crystal & space group & case & functional & remark & result & expt. \\
\hline
Ti6CoCu & I4/mmm & - & GGA-PBEsol & - & bulk modulus B 139 GPa & - \\
trigonal BaSi2 & P-3m1 & - & r²SCAN & - & density of states N(E) averaged over approximately E$_F$ ± 0.4 eV 0.300 states/eV per atom & - \\
AlB2-type B$_2$Cr & P6/mmm, no. 191 & - & r²SCAN+rVV10 & - & density of states N(E) averaged over approximately E$_F$ ± 0.4 eV 0.397 states/eV per atom; near-E$_F$ spin polarization 63.19 %; maximum site-projected spin moment 2.048 Bohr magnetons & ordered moment 0.5 μB (hexagonal C32 (AlB2-type), single crystal, for Cr, neutron scattering) \\
MoSe$_4$Sn & - & Br$_\text{Se}$ (next to 2 Mo and 1 Sn) in a sheet, 1 in 24 & GGA-PBEsol & - & work function Φ 5.22 eV & - \\
Zn2STe & R3m & Sb substituting for S (site 1 of 2), 1 in 8 & r²SCAN & - & length of lattice vector a 4.083 angstrom; c lattice constant 40.54 angstrom; average of the 4 shortest interatomic distances from the doping site 2.552 angstrom; change in average atomic volume 1.849 % & - \\
RhPd3Te6 & R3 & In substituting for Pd (site 2 of 3), 1 in 12 & rev-vdW-DF2 & doubtful: it includes the strain energy of another functional's geometry & substitutional energy 0.28 eV & - \\
Ca2NbN3 & C2/c & - & r²SCAN & - & average volume per atom 15.4 A^3/atom & - \\
beta-OsP$_4$ & - & - & HISS & - & computed lowest direct band-gap energy E$_{dir}$ 2.579 eV & band gap 0.6 eV (h, triclinic, powder, 450 to 500 K, thermal gap, twice the resistivity activation energy, resistivity vs temperature) \\
Ca2Ni4AlSi3 & C222 & - & r²SCAN+SOC & - & density of states N(E) averaged over approximately E$_F$ ± 0.4 eV 0.602 states/eV per atom & - \\
BiO$_3$Sr & - & (11-20)-cut slab, about 12 Å thick (on the ordered crystal's own axes), with S for the outermost O & HISS & - & EA 4.96 eV & - \\
HgK$_2$SiTe$_4$ & I-42m, no. 121 & - & r²SCAN & - & length of lattice vector a 8.617 angstrom; c lattice constant 7.272 angstrom & - \\
Cl$_6$K$_2$LiSc & I4/m, no. 87 & - & r²SCAN & doubtful & conduction-band effective mass 3.32 m0 & - \\
rhombohedral Bi2Te3 & R-3m & sheet, 2 layers & HSE & - & computed VBM–CBM gap 1.03 eV & Bi2Te3 (rhombohedral tetradymite, R-3m): band gap 0.14 eV (film, 10 layers, 300 K, ARPES) \\
CoCu$_3$ & C2/m, no. 12 & (010) facet, 3.7 Å film & HSE & - & computed VBM–CBM gap 0.00 eV & - \\
BeCN2 & I-42d & (110) surface, 13.6 Å film & LDA & - & computed VBM–CBM gap 4.20 eV & - \\
zinc-blende HgS & - & P$_\text{S}$, 1 in 16 & r²SCAN & - & length of lattice vector a 5.921 angstrom; average of the 4 shortest interatomic distances from the doping site 2.445 angstrom; change in average atomic volume -0.367 % & - \\
Ta$_5$W & Cmmm, no. 65 & (100) facet, 13.8 Å film & r²SCAN+SOC & - & density of states N(E) averaged over approximately E$_F$ ± 0.2 eV 1.212 states/eV per atom & - \\
AgS$_6$Ti$_3$ & P-31c, no. 163 & P$_\text{S}$, 1 in 24 & r²SCAN & - & density of states N(E) averaged over approximately E$_F$ ± 0.4 eV 0.391 states/eV per atom & - \\
AgFr$_3$K$_2$Sb$_2$ & R-3m, no. 166 & Sn$_\text{Sb}$, 1 in 8 & r²SCAN & - & substitutional energy 1.65 eV & - \\
AgAu & Imma, no. 74 & (001) facet, 14.2 Å film & GGA-PBEsol & doubtful & work function Φ 4.81 eV & - \\
Ag$_2$Cr$_2$S$_6$Si & C2/m, no. 12 & (010) facet, 15.4 Å film & HSE12 & not the ground state & IP 6.09 eV & - \\
Mo2VSe2Te4 & P3m1 & neutral Se-on-Te antisite (site 1 of 4), 36-atom cell & r²SCAN & doubtful: the moment doesn't fit the electron count, so bands are partly filled on this k-mesh & total spin moment m$_s$ of the cell 4.397 Bohr magnetons; maximum site-projected spin moment 1.265 Bohr magnetons & - \\
CrNi$_5$Zn$_4$ & P4/mmm, no. 123 & - & GGA-PBEsol & - & enthalpy of formation -0.20 eV/atom & - \\
Zr4NbC5 & R-3m & N substituting for C (site 1 of 3), 5% N & r²SCAN & - & density of states N(E) averaged over approximately E$_F$ ± 0.4 eV 0.213 states/eV per atom & - \\
NiPtScSn & F-43m, no. 216 & Mn$_\text{Sc}$, 1 in 8 & GGA-PBEsol & - & length of lattice vector a 6.359 angstrom; average of the 8 shortest interatomic distances from the doping site 2.558 angstrom; change in average atomic volume -0.651 % & - \\
CuGaSeTe & I2$_1$2$_1$2$_1$, no. 24 & - & r²SCAN & - & enthalpy of formation -0.44 eV/atom & - \\
hexagonal Fe$_3$Ge & - & (10-11) facet, 9.0 Å film & GGA-PBEsol & - & work function Φ 4.37 eV & - \\
As$_2$BaCdSr & Cmc2$_1$, no. 36 & (100) facet, 9.0 Å film & HSE & - & IP 3.89 eV & - \\
PdZn3 & I4/mmm & - & GGA-PBEsol & - & average volume per atom 13.7 A^3/atom & - \\
BrHK$_2$O & P2$_1$/m, no. 11 & (010) facet, 4.2 Å film & r²SCAN & - & surface energy 0.27 J/m^2 & - \\
C$_2$OSZr$_4$ & C2/m, no. 12 & - & vdW-DF2 & - & density of states N(E) averaged over approximately E$_F$ ± 0.4 eV 0.312 states/eV per atom & - \\
As$_2$MoTa & P-3m1, no. 164 & Nb$_\text{Mo}$, 1 in 9 & BLYP & doubtful: it includes the strain energy of another functional's geometry & substitutional energy -1.07 eV & - \\